Benchmark for La2Ni3Si2 (P21/c)

Volume
- calculated, DFT (PBE): 18.61 Å³/atom
- calculated, DFT (r2SCAN): 18.55 Å³/atom
- experiment: 18.65 Å³/atom (293 K, diffraction)